DFT-r2SCAN run on Al2NbTi (No. 123) finished: heat of formation = -0.43 eV atom⁻¹
r2SCAN+rVV10 run on Cs2FH4HgRb (No. 140) finished: heat of formation = -0.81 eV atom⁻¹
DFT-r2SCAN run on BaNb2O6Sr (No. 123) finished: heat of formation = -3.10 eV atom⁻¹
DFT-r2SCAN run on MoNa2O4 (No. 227) finished: heat of formation = -2.24 eV atom⁻¹ [experimental value: formation enthalpy = -1468 kJ/mol (298.15 K, solution calorimetry)]